First-principles data

Within PET-OMat-S+D3(BJ) (machine-learned potential), Sr2PdO3 (Immm) (+2% uniaxial strain along [001]) (remark: without LO-TO splitting) is found to have a highest optical phonon frequency at Γ of 637 1/cm.
D022 TaAl3 (+1% [001] uniaxial strain) was studied in EAM (force field) (remark: without LO-TO splitting), where its highest optical phonon frequency at Γ equals 280 1/cm.
When unstrained GeTe (rhombohedral, R3m) is measured, the highest zone-centre phonon is 122 cm⁻¹ (A1 mode, Raman). Within PBE, alpha-GeTe (ε_biax = +2.25% in the (0001) plane, all other strains zero) (remark: without LO-TO splitting) is found to have a highest optical phonon frequency at Γ of 132 1/cm.
Within Stillinger-Weber (force field), CdZnSeTe (P3m1) ((0001)-plane biaxial strain: -1%) (remark: without LO-TO splitting) is found to have a highest optical phonon frequency at Γ of 306 1/cm.
Within PBEsol, Mg2CdZnO4 (P4/mmm) (+1% biaxial strain in the (110) plane) (remark: without LO-TO splitting) is found to have a highest optical phonon frequency at Γ of 551 1/cm.
In experiments on AlN (F-43m), the highest zone-centre phonon is 646 cm⁻¹ (film, infrared spectroscopic ellipsometry). Within PBE, AlN (F-43m) ((110)-plane biaxial strain: +0.8%) (remark: without LO-TO splitting) is found to have a highest optical phonon frequency at Γ of 629 1/cm.
Within PBE+D3(BJ), Hf2ZrTiS8 (P2/m) (+4.5% uniaxial strain along [010], other dimensions held) (remark: without LO-TO splitting) is found to have a highest optical phonon frequency at Γ of 333 1/cm.
Within GFN1-xTB (tight binding), Ti4CN3 (Pm-3m) (at p = 7.5 GPa) (remark: without LO-TO splitting) is found to have a highest optical phonon frequency at Γ of 566 1/cm.
Within PBE, In2AsSb (P-4m2) (at p = 4.5 GPa) (remark: without LO-TO splitting) is found to have a highest optical phonon frequency at Γ of 214 1/cm.
Within PBEsol, GeSi7 (Pmm2) (sheared by +1.5% between the [100] and [010] axes) (remark: without LO-TO splitting) is found to have a highest optical phonon frequency at Γ of 502 1/cm.
ZrMoS2 (Pmm2) was studied in MACE-MPA-0 (machine-learned potential) (remark: without LO-TO splitting), where its highest optical phonon frequency at Γ equals 307 1/cm.
AgWO3 (Pm-3m) was studied in SevenNet-l3i5 (machine-learned potential) (remark: without LO-TO splitting), where its highest optical phonon frequency at Γ equals 501 1/cm.
Mg2SSe (P4/mmm) was studied in PBE (remark: without LO-TO splitting), where its highest optical phonon frequency at Γ equals 269 1/cm.
BaCdAlSi2 (P3m1) was studied in MACE-MPA-0 (machine-learned potential) (remark: without LO-TO splitting), where its highest optical phonon frequency at Γ equals 283 1/cm.
TaRuN2 (P-6m2) was studied in PET-OMat-S (machine-learned potential) (remark: without LO-TO splitting), where its highest optical phonon frequency at Γ equals 574 1/cm.
TlNbSi2 (P63mc) was studied in PET-MAD-S 1.6 (machine-learned potential) (remark: without LO-TO splitting), where its highest optical phonon frequency at Γ equals 418 1/cm.
Within MACE-MPA-0 (machine-learned potential), In2Ga3AlN6 (Cm) (remark: without LO-TO splitting) is found to have a highest optical phonon frequency at Γ of 704 1/cm.
YAlSi2O7 (C2) was studied in PBE (remark: without LO-TO splitting), where its highest optical phonon frequency at Γ equals 960 1/cm.
Within PBEsol, an ultrathin sheet of Cu2WS4 (uniaxial ΔL/L_0 = +2% along the in-plane direction orthogonal to a shortest lattice vector) (remark: without LO-TO splitting) is found to have a highest optical phonon frequency at Γ of 452 1/cm.
Within PET-MAD-S 1.6 (machine-learned potential), cubic RbPbI3 (Pm-3m) (remark: without LO-TO splitting) is found to have a highest optical phonon frequency at Γ of 85 1/cm.
Within PBEsol, SrGaGeH (P3m1) (remark: without LO-TO splitting) is found to have a highest optical phonon frequency at Γ of 1127 1/cm.
Cu6AlSi (Pmm2) was studied in SevenNet-l3i5 (machine-learned potential) (remark: without LO-TO splitting), where its highest optical phonon frequency at Γ equals 307 1/cm.
LaScO3 (P3m1) was studied in PBE (remark: without LO-TO splitting), where its highest optical phonon frequency at Γ equals 570 1/cm.
InAl2Bi3 (P3m1) was studied in PET-MAD-S 1.6 (machine-learned potential) (remark: without LO-TO splitting), where its highest optical phonon frequency at Γ equals 300 1/cm.
Within PET-OMat-S (machine-learned potential), PtCuGa2 (P4/mmm) (remark: without LO-TO splitting) is found to have a highest optical phonon frequency at Γ of 222 1/cm.
HfZrSiGeO8 (I-4m2) was studied in SevenNet-0 (machine-learned potential) (remark: without LO-TO splitting), where its highest optical phonon frequency at Γ equals 938 1/cm.
LaIn3 (Pm-3m) was studied in r2SCAN (remark: without LO-TO splitting), where its highest optical phonon frequency at Γ equals 142 1/cm.
Within PBEsol, CoNiIn2 (P4/mmm) ((001)-plane biaxial strain: -1.6%) (remark: without LO-TO splitting) is found to have a highest optical phonon frequency at Γ of 202 1/cm.
Experiment gives SrS2 (C2/c) a highest zone-centre phonon of 474 cm⁻¹ (nanostructure, Raman). Within PBEsol, SrS2 (I4/mcm) (remark: without LO-TO splitting) is found to have a highest optical phonon frequency at Γ of 476 1/cm.
Within MACE-MPA-0 (machine-learned potential), B2 TiPd (Pm-3m) (remark: without LO-TO splitting) is found to have a highest optical phonon frequency at Γ of 132 1/cm.
Within r2SCAN, In4PAs3 (P-43m) (+1.6% strain along [111], no Poisson relaxation) (remark: without LO-TO splitting) is found to have a highest optical phonon frequency at Γ of 292 1/cm.
Within PBE, InScO3 (P63/mmc) (remark: without LO-TO splitting) is found to have a highest optical phonon frequency at Γ of 612 1/cm.